First-principles data

H6 N2 Rb1 Se1 in C2/c was studied in r²SCAN+rVV10, where its energy of formation equals -0.48 eV/atom.
Ac1 Li1 O5 Pu1 in C2/c was studied in DFT-r2SCAN, where its energy above hull equals 34 meV/atom, its cohesive energy equals 5.78 eV/atom, its density equals 7.48 g/cm³ and its formation energy with spin-orbit coupling equals -3.019 eV/atom.
B2 TiFe was studied in DFT-r2SCAN, where its volume equals 12.7 Å³/atom. When TiFe (Pm-3m) is measured, the volume is 13.18 Å³/atom (diffraction).
tin(II) metaphosphate (SnP2O6) in Pbca was studied in r²SCAN+rVV10 shifted to the HSE06 gap, where its refractive index at 589 nm (along a) equals 1.74, its refractive index at 589 nm (along b) equals 1.75 and its refractive index at 589 nm (along c) equals 1.71.
Within r²SCAN+rVV10, silver sulphide (Ag2S) in P4/nmm is found to have an energy above hull of 34 meV/atom, a cohesive energy of 3.21 eV/atom and a density of 6.37 g/cm³. Measurements on Ag2S (P21/c) find a cohesive energy of 3.03 eV per atom (heats of formation). Measurements on Ag2S (argentite/acanthite) find a density of 7.3 g/cm³.
Within DFT-r2SCAN, Al1 Ga2 Y2 in P4/mbm is found to have a states at the Fermi level of 0.54 per eV per atom.
Within DFT-r2SCAN, Mg4Rh2GeSi in P-6m2 is found to have a plasma frequency of 5.16 eV, a rms Fermi velocity of 9.01 ×10⁵ m/s, a resistivity times mean free path of 17.7 ×10⁻¹⁶ Ω m², a lowest plasma frequency of 1.16 eV, a highest plasma frequency of 6.27 eV and a resistivity times mean free path along best axis of 12.2 ×10⁻¹⁶ Ω m².
Cs2 Pb2 Se1 Te2 in C2/m was studied in r²SCAN with spin–orbit coupling, where its r2SCAN gap with the coupling equals 0.61 eV.